| compound | space group | system | theory | remark | result | experimental value |
|---|---|---|---|---|---|---|
| WSeTe | Pm | +2% biaxial strain in the (001) plane | optB88-vdW | - | density of electronic states g(E) within roughly 0.4 eV on either side of the Fermi level 0.313 states/eV per atom; strain energy 11.08 meV per atom; direction-averaged in-plane stress σip (positive for tension) 3.226 GPa | - |
| Mn2Fe3Ni7 | Fmmm | -0.5% biaxial strain in the (001) plane | r²SCAN | - | density of electronic states g(E) within roughly 0.4 eV on either side of the Fermi level 0.637 states/eV per atom; spin polarization near EF -50.69 %; maximum local spin moment 3.348 Bohr magnetons | - |
| MoVS3Te | Pmn21 | - | r²SCAN+rVV10 | doubtful | density of electronic states g(E) within roughly 0.4 eV on either side of the Fermi level 0.465 states/eV per atom | - |
| AlB5N4P2 | P3m1 | - | PBE+D3 | - | density of electronic states g(E) within roughly 0.4 eV on either side of the Fermi level 0.118 states/eV per atom | - |
| TaNbW2S4Se4 | P-6m2 | - | GFN1-xTB (tight binding) | - | density of electronic states g(E) within roughly 0.4 eV on either side of the Fermi level 0.552 states/eV per atom | - |
| Ca2Au3Sb3O8 | R32 | - | r²SCAN | - | density of electronic states g(E) within roughly 0.4 eV on either side of the Fermi level 0.341 states/eV per atom | - |
| SrRuO3 | P4/mmm | - | GGA-PBEsol | - | density of electronic states g(E) within roughly 0.4 eV on either side of the Fermi level 0.655 states/eV per atom; maximum local spin moment 1.011 Bohr magnetons | SrRuO3 (perovskite, Pnma): ordered moment 1.4 μB (for Ru, neutron diffraction) |
| RuCo2NiSi8 | Pmmm | +3.6% shear strain between [010] and [100] | GGA-PBE | - | density of electronic states g(E) within roughly 0.4 eV on either side of the Fermi level 0.347 states/eV per atom | - |
| Ba3IrMn2O9 | R3m | - | GGA-PBE | doubtful | density of electronic states g(E) within roughly 0.4 eV on either side of the Fermi level 0.299 states/eV per atom; spin polarization near EF -47.87 % | - |
| Sn2CdO3 | Cmme | on the lattice of Sn2ZnO3 | rev-vdW-DF2 | - | density of electronic states g(E) within roughly 0.4 eV on either side of the Fermi level 0.179 states/eV per atom | - |
| Hf5Si3 | P63/mcm | - | GGA-PBEsol | - | density of electronic states g(E) within roughly 0.4 eV on either side of the Fermi level 0.474 states/eV per atom | - |
| TaMo3S6Se2 | Pm | -2% biaxial strain in the (001) plane | optB88-vdW | doubtful | density of electronic states g(E) within roughly 0.4 eV on either side of the Fermi level 0.269 states/eV per atom | - |
| WPO5 | Pnma | +1% uniaxial strain along [010] | GGA-PBEsol | doubtful | density of electronic states g(E) within roughly 0.4 eV on either side of the Fermi level 0.364 states/eV per atom | - |
| MgNd | P4/mmm | -1% biaxial strain in the (001) plane | GGA-PBEsol | - | density of electronic states g(E) within roughly 0.4 eV on either side of the Fermi level 3.899 states/eV per atom; maximum local spin moment 3.284 Bohr magnetons | MgNd (Pm-3m): ordered moment 2.56 μB (for Nd, give or take 0.1, at 1.6 K, by neutron diffraction, on a powder) |
| TiTa2NbO8 | Immm | +3% uniaxial strain along [100] | GGA-PBEsol | - | density of electronic states g(E) within roughly 0.4 eV on either side of the Fermi level 0.592 states/eV per atom; strain energy 6.306 meV per atom; uniaxial stress (tension positive) 6.049 GPa | - |
| Ru4PdNi3Si4 | Pm | +1% uniaxial strain along [010], other dimensions held | GGA-PBEsol | - | density of electronic states g(E) within roughly 0.4 eV on either side of the Fermi level 0.726 states/eV per atom; strain energy 1.378 meV per atom; uniaxial stress (tension positive) 3.812 GPa | - |
| Pb2SnSe3 | Pmmm | - | GGA-PBEsol | - | density of electronic states g(E) within roughly 0.4 eV on either side of the Fermi level 0.398 states/eV per atom | - |
| WMoN2 | Cc | -3% biaxial strain in the (001) plane, other dimensions held | GGA-PBE | - | density of electronic states g(E) within roughly 0.4 eV on either side of the Fermi level 0.394 states/eV per atom; strain energy 47.22 meV per atom; direction-averaged in-plane stress σip (positive for tension) -26.46 GPa | - |
| Ni2Ge | Pnma | -3% biaxial strain in the (100) plane, other dimensions held | r²SCAN | - | density of electronic states g(E) within roughly 0.4 eV on either side of the Fermi level 0.413 states/eV per atom | - |
| Si2CGe | P3m1 | - | optB86b-vdW | - | density of electronic states g(E) within roughly 0.4 eV on either side of the Fermi level 0.221 states/eV per atom | - |
| MgCdNi4O8 | F-43m | - | GGA-PBEsol | - | density of electronic states g(E) within roughly 0.4 eV on either side of the Fermi level 0.523 states/eV per atom; spin polarization near EF 73.69 %; maximum local spin moment 0.716 Bohr magnetons | - |
| W2MoReS8 | Pmm2 | - | GFN1-xTB (tight binding) | doubtful: it relaxed to a cell whose proportions differ from the given one's by over 8% | density of electronic states g(E) within roughly 0.4 eV on either side of the Fermi level 0.216 states/eV per atom; shear modulus (VRH average) 26.08 GPa; E_Hill 67.55 GPa | - |
| TiVO4 | P-421m | -1% uniaxial strain along [001] | WC | - | density of electronic states g(E) within roughly 0.4 eV on either side of the Fermi level 0.378 states/eV per atom; spin polarization near EF 84.63 %; maximum local spin moment 0.877 Bohr magnetons | - |
| Fe3Co10Pt | P3m1 | - | GGA-PBEsol | - | density of electronic states g(E) within roughly 0.4 eV on either side of the Fermi level 1.177 states/eV per atom; spin polarization near EF -38.46 %; maximum local spin moment 2.351 Bohr magnetons | - |